Simulation summary

Calculations on NbTi₂ReS₈ (P3m1) (fixed NbW₂ReS₈ cell) with PBE+D3(BJ) (remark: doubtful) yield a magnetic moment of 0.03 μB per atom. With PBE+U, we obtain for GdAgGe₂O₆ (C2/c) a magnetic moment of 0.70 μB per atom. With vdW-DF-C09, we obtain for Fe₂InO₄ (R3̄m) a magnetic moment of 1.28 μB per atom. With LDA, we obtain for Ge₂VSbTe₅ (P3m1) a magnetic moment of 0.23 μB per atom. Calculations on CsMn₂P₂ (I4/mmm) with LDA yield a magnetic moment of 0.72 μB per atom. Calculations on L10 CoPt (P4/mmm) with GGA-PBEsol yield a magnetic moment of 1.11 μB per atom. In experiments on it, the net moment is 1.2 μB/atom. With GGA-PBEsol, we obtain for Mn₃Co₂IrGe₆ (Cmmm) a magnetic moment of 0.44 μB per atom. Calculations on Pb₂HfRuO₆ (P4/mmm) with optB88-vdW yield a magnetic moment of 0.14 μB per atom. With GGA-PBE, we obtain for NiPS3 (C2/m) (+3% uniaxial strain along [100]) (remark: not the ground state) a magnetic moment of 0.38 μB per atom. Calculations on CsCuFeF₆ (C2/c) with r²SCAN yield a magnetic moment of 0.00 μB per atom. With r²SCAN, we obtain for NaMnVF₆ (P4₂nm) a magnetic moment of 0.78 μB per atom. Calculations on MgMn₆Sn₆ (P6/mmm) with GGA-PBE yield a magnetic moment of 1.07 μB per atom.